{"compound": "Ga2AlBSb4", "space_group": "R3m", "method": "DFT-PBEsol", "atomic volume [Å³/atom]": 26}
{"compound": "Fe₃O₄", "space_group": "Fd-3m, no. 227", "system": "under 8 GPa pressure", "method": "DFT-PBEsol", "atomic volume [Å³/atom]": 10, "lab value": "Fe3O4 (Fd-3m) at ambient pressure: volume 10.54 Å³/atom (12 K, diffraction)"}
{"compound": "antifluorite Li₂Te", "method": "DFT-r2SCAN", "atomic volume [Å³/atom]": 23, "lab value": "volume 22.93 Å³/atom (diffraction)"}
{"compound": "YSc₂N₃", "space_group": "P-3m1, no. 164", "method": "DFT-PBEsol", "atomic volume [Å³/atom]": 12}
{"compound": "PbSi3C2Ge2", "space_group": "Cmm2", "system": "at 5 GPa", "method": "DFT-r2SCAN", "atomic volume [Å³/atom]": 16}
{"compound": "wurtzite BN", "system": "+1% uniaxial strain parallel to [11-20]", "method": "non-SCC DFTB (tight binding)", "atomic volume [Å³/atom]": 6, "lab value": "unstrained BN (F-43m): volume 5.91 Å³/atom (diffraction)"}
{"compound": "K₂NaAsCl₆", "space_group": "Fm-3m, no. 225", "system": "under 4 GPa pressure", "method": "DFT-r2SCAN", "atomic volume [Å³/atom]": 24}
{"compound": "Hf4Nb2CN5", "space_group": "P-3m1", "method": "DFT-r2SCAN", "atomic volume [Å³/atom]": 11}
{"compound": "MgCdZnSe₃", "space_group": "P3m1, no. 156", "method": "DFT-PBE", "atomic volume [Å³/atom]": 27}
{"compound": "ZrNbCN", "space_group": "R3m, no. 160", "method": "PET-OMAD-S (machine-learned potential)", "atomic volume [Å³/atom]": 11}
{"compound": "Ge₂Sb₂Se₅", "space_group": "Cm, no. 8", "system": "(010) biaxial strain, ε = +0.8%", "method": "DFT-PBEsol", "atomic volume [Å³/atom]": 26}
{"compound": "orthorhombic La₂Ti₂O₇", "space_group": "Cmc2₁, no. 36", "system": "(010) biaxial strain, ε = -1%", "method": "SevenNet-l3i5+D3(BJ) (machine-learned potential)", "atomic volume [Å³/atom]": 13, "lab value": "unstrained La2Ti2O7 (P21): volume 12.65 Å³/atom (diffraction)"}
{"compound": "PbZnS2", "space_group": "I4/mcm", "method": "DFT-r2SCAN", "atomic volume [Å³/atom]": 21}
{"compound": "Ni₃Fe", "space_group": "R-3m, no. 166", "method": "EAM (force field)", "atomic volume [Å³/atom]": 11, "lab value": "Ni3Fe (Pm-3m): volume 11.14 Å³/atom (diffraction)"}
{"compound": "6H-SiC", "system": "(11-20) biaxial strain, ε = +2.4%", "method": "EDIP (force field)", "atomic volume [Å³/atom]": 11, "lab value": "unstrained SiC (6-layer polytype, P63mc): volume 10.36 Å³/atom (diffraction)"}
{"compound": "4H-ZnS", "system": "(0001) biaxial strain, ε = -0.75%", "method": "DFT-PBEsol", "atomic volume [Å³/atom]": 19, "lab value": "unstrained ZnS (4-layer polytype, P63mc): volume 19.81 Å³/atom (diffraction)"}